First-principles data

PBEsol gives trigonal ordered Mg₀.₅Zn₀.₅O (space group P3m1, no. 156) (P3m1 order with 50% unlike pairs) a calculated band gap of 1.7 eV. In the lab, Mg0.5Zn0.5O (alloy) shows a band gap of 4.5 eV (film). r2SCAN gives a 2D slab of WPI (-1.5% biaxial strain in its plane) an energy relative to the unstrained cell of 5.538 meV/atom and a mean in-plane stress, positive in tension of -1.768 N/m. r2SCAN predicts that hexagonal NbAl₅ (space group P6₃22, no. 182) has a density of 3.948 g/cm³, a mean distance to the nearest neighbour of 2.788 Å, a lattice constant a of 4.964 Å, a lattice constant c of 8.980 Å and a mean distance from the Nb site to its 12 nearest neighbours of 2.827 Å. PBE predicts that rhombohedral H₂HfWO₆ (space group R3̄, no. 148) has an energy of formation of -1.9 eV per atom. r2SCAN predicts that TaVMoO8 (space group Cm) (-1.5% biaxial strain in the (100) plane) has a longest distance from Mo to its first shell of neighbours of 2.170 Å and a strain normal to the (100) plane of 1.118 %. PBE gives rhombohedral CSi₃ (space group R3m, no. 160) a lowest optical phonon at the zone centre (negative if imaginary) of 149.3 cm⁻¹. mBJ predicts that monoclinic CaCd₂ZnO₄ (space group Pm, no. 6) (Pm order with 62% unlike pairs) has a calculated band gap of 2.5 eV. rev-vdW-DF2 predicts that orthorhombic MnTiSe₂Br₂ (space group Pmm2, no. 25) has a net moment of 0.8 μB per atom. r2SCAN predicts that trigonal YCoWO₆ (space group P3̄1c, no. 163) has a net moment of 0.0 μB per atom. r2SCAN gives MnP-type FeP (space group Pnma) a largest spin moment on one atom of 1.080 μB. When it is measured, the ordered moment is 0.41 μB (MnP type, for Fe, double-helix order). SevenNet-l3i5 (machine-learned potential) gives cubic NiTi₂ (space group Fm3̄m, no. 225) a volume of 16 Å³ per atom. As measured, NiTi2 (Fd-3m) has a volume of 15.11 Å³/atom (diffraction). SCAN gives GaAl2BP4 (space group Cm) a calculated band gap of 0.6 eV.